Computed values

Calculations on Br incorporated on the O sublattice (site 1 of 4) in beta-Ba₂TiO₄ (site fraction 1/16) with GGA-PBEsol yield a net spin moment of the cell of 1 μB and a largest spin moment on one atom of 0.347 μB. Calculations on neutral Li at an interstitial site in NaTlCdTe₂ (space group C2/m) (30 atoms per supercell, pure elements as reference) with rev-vdW-DF2 (remark: doubtful: it includes the strain energy of another functional's geometry) yield a formation energy of -0.26 eV. With r²SCAN, we obtain for Ga incorporated on the Pb sublattice (next to 4 S and 2 Se) in PbSnSSe (space group P2/m) (site fraction 1/8) (remark: doubtful: the cells may differ in a second way, such as a distortion that only some of them made, so their differences needn't come from the stated change) a substitution energy of 0.72 eV. With r²SCAN+SOC, we obtain for the (1 1 0) MgWRh₂ surface (space group P4/mmm) (6.1 Å thick) a density of states within about 0.2 eV of the Fermi level of 0.629 states/eV per atom. With HISS, we obtain for the (112̄0) Cu₆Al surface (space group R3̄m) (5.2 Å thick) a calculated band gap of 0.00 eV. With HISS, we obtain for L12 CrPt₃ (space group Pm3̄m) a calculated band gap of 0.00 eV. Calculations on the neutral Ga vacancy (site 1 of 7) in InGa₇Te₂Se₆ (space group P1) (32 atoms/cell) with HSE06+D3(BJ) yield a calculated widest gap near the Fermi level of 0.734 eV and a calculated gap between filled and empty levels of 0.000 eV. Calculations on Cd₉Se₃Te₅S (space group P31m) (intermediate pair) with GGA-PBEsol yield an interaction energy of the pair (negative for attraction) of -0.066 eV. In experiments on PbSe0.5Te0.5 (alloy, Fm-3m), the band gap is 0.3 eV (300 K, optical gap). Calculations on Pb₂SeTe (space group P4/nmm) with AM05 yield a calculated widest gap near the Fermi level of 0.443 eV and a calculated gap between filled and empty levels of 0.443 eV. Calculations on the (0 0 1) CdGa₂SnO₆ surface (space group C2/c) (11.1 Å thick) with r²SCAN yield an ionization potential of 6.39 eV. With GGA-PBEsol, we obtain for SrZnO2 (space group P3121) (remark: without LO-TO splitting) a highest zone-center phonon frequency of 625 cm⁻¹. Calculations on the neutral Ca self-interstitial in CaMgCu₂P₂ (space group P3̄m1) (24 atoms/cell) with HSE yield a density of states within about 0.4 eV of the Fermi level of 0.203 states/eV per atom. With r²SCAN, we obtain for CdZn₃Se₃Te (space group Imm2) a hole mass (harmonic mean over directions) of 0.273 m_e. With HSE, we obtain for Au incorporated on the Cu sublattice in Ag₃CuF₈ (space group R3̄m) (site fraction 1/4) (remark: doubtful: it includes the strain energy of another functional's geometry) a substitution energy of 2.79 eV. With HSE, we obtain for In₂Ga₂AlAs₅ (space group I4̄m2) a calculated widest gap near the Fermi level of 1.081 eV and a calculated gap between filled and empty levels of 1.081 eV. Calculations on TiTa₂ (space group I4/mmm) with GGA-PBEsol yield a density of states within about 0.2 eV of the Fermi level of 1.827 states/eV per atom and a mean Fermi velocity of 3.385 10⁵ m/s. Calculations on In₂Ga₅P₄As₃ (space group Cm) with HSE yield a calculated widest gap near the Fermi level of 1.523 eV and a calculated gap between filled and empty levels of 1.523 eV. Calculations on Ge substituting for Al in C11b Cr2Al (space group I4/mmm) (1 in 9) with GGA-PBEsol yield a substitution energy of 0.02 eV. Calculations on a neutral Ti-on-Cu antisite in TiPdCuIn (space group F-43m) (32-atom cell) with r²SCAN yield a density of states within about 0.4 eV of the Fermi level of 0.544 states/eV per atom. Measurements on CsPbBr3 (orthorhombic perovskite, Pnma) find a bulk modulus of 17.5 GPa (300 K, high-pressure synchrotron powder XRD). Calculations on CsPbBr₃ (space group Cmcm) with GGA-PBEsol yield a bulk modulus of 17 GPa. Calculations on the neutral O vacancy (site 1 of 2) in Pb₂CoTeO₆ (space group C2/m) (30 atoms/cell) with r²SCAN yield a net spin moment of the cell of 9 μB and a largest spin moment on one atom of 2.616 μB. With GGA-PBEsol, we obtain for Br incorporated on the Se sublattice (site 2 of 2) in a sheet of VTeSe₄ (site fraction 1/24) a work function of 5.18 eV. With GGA-PBEsol, we obtain for Ti2Ru3BiSb (space group Cm) (remark: doubtful: the gap is so narrow that the bands may be inverted) a mean electron effective mass of 0.65 electron masses. Calculations on a neutral S vacancy (next to 2 Mo and 1 Ta) in a sheet of TaMo2S6 (27-atom cell, from the pure elements) with r²SCAN+SOC yield a formation energy of 2.93 eV.